DFT results

We ran SCAN on half-Heusler MgAuSn [F-43m] and found that its formation enthalpy is -0.66 eV/atom.
When 6H-carborundum [P63mc] (P63mc before relaxation) is calculated with DFT-PBE, the formation enthalpy is -0.24 eV/atom. In the lab, it shows a formation enthalpy of -65.2 kJ/mol (6H, 298 K).
When Cd2SSe2TeZn2 [P3m1] is calculated with PET-MAD-S 1.6 (machine-learned potential), the Voigt–Reuss–Hill shear modulus is 19.97 GPa, the isotropic Young's modulus in the Voigt–Reuss–Hill (VRH) scheme is 53.08 GPa, the elastic constant C11 is 76.91 GPa, the elastic constant C12 is 37.91 GPa, the elastic constant C13 is 34.48 GPa and the elastic constant C33 is 101.1 GPa.
When HfSnTe4 [P-3m1] is calculated with DFT (LDA), the average volume per atom is 29.1 Å³ per atom.
When ordered Ge1.5Si1.5N4 [P-6] (under biaxial strain of +2% in the (0001) plane) is calculated with DFT-PBE, the unit cell dimension a is 8.049 Å, the lattice constant c is 2.995 Å, the density is 4.094 g/cm³, the mean nearest-neighbour (NN) spacing is 1.794 Å, the shortest N nearest-neighbour distance is 1.766 Å and the longest N–neighbour distance in the first coordination sphere is 1.900 Å.
We ran DFT-PBEsol on C2Ge3Si4Sn [Cm] ([001] axis strained uniaxially by -2%) and found that its electronic density of states near the Fermi level (within about 0.2 eV) is 0.067 states/eV per atom, its energy relative to the unstrained structure is 4.882 meV atom⁻¹ and its σ (uniaxial, tension positive) is -4.504 GPa.
When lithium hydrogen fluoride (LiHF2) [P4/mmm] is calculated with DFT-PBE, the density is 1.571 g/cm³, the mean nearest-neighbour (NN) spacing is 1.823 Å, the unit cell dimension a is 3.638 Å, the lattice constant c is 3.670 Å and the mean distance d_avg of the 2 nearest atoms from the Li site is 1.819 Å. In experiments on LiHF2 (R-3m), the density is 2.22 g/cm³.
When ordered PtIn1.5Al0.5 [Cmmm] is calculated with DFT-PBEsol, the formation enthalpy is -0.55 eV/atom.
We ran DFT-PBEsol on Al6CoRhRu4 [P4mm] (under biaxial strain of +2.25% in the (001) plane) and found that its average volume per atom is 13.3 Å³ per atom.
When Ni3O6Se [R3] ((10-10) in-plane biaxial strain of +1%, no out-of-plane cell relaxation) is calculated with DFT-PBEsol (remark: not the ground state), the largest atomic spin magnetic moment is 1.538 μB, the energy relative to the unstrained structure is 2.511 meV atom⁻¹ and the average of the two in-plane principal stresses (tension taken as positive) is 4.055 GPa.
We ran LDA+U on Cd2MgO6W [I4/m] and found that its average volume per atom is 11.1 Å³ per atom.
When B3Al2Sb5 [I-4m2] is calculated with PET-MAD-S 1.6+D3(BJ) (machine-learned potential), the average volume per atom is 22.0 Å³ per atom.
We ran rev-vdW-DF2 on PdPtS2Te2 [Pm] (under biaxial strain of +1.6% in the (001) plane) and found that its electronic density of states near the Fermi level (within about 0.2 eV) is 0.372 states/eV per atom, its energy relative to the unstrained structure is 3.423 meV atom⁻¹ and its average of the two in-plane principal stresses (tension taken as positive) is 1.672 GPa.
When WMoN [P2/m] (+1.5% shear strain between [010] and [100]) is calculated with RPBE, the electronic density of states near the Fermi level (within about 0.2 eV) is 0.574 states/eV per atom, the energy relative to the unstrained structure is 0.857 meV atom⁻¹ and the shearing stress is 1.479 GPa.
When InNPSb [P3m1] is calculated with DFT-PBE, the calculated minimum vertical band gap is 0.319 eV.
When FeNi2 [Fd-3m] is calculated with AM05, the net spin moment is 1.35 μ_B/atom. Experiment gives FeNi2 (alloy, Fm-3m) a saturation moment per atom of 1.444 μB (2 K, SQUID).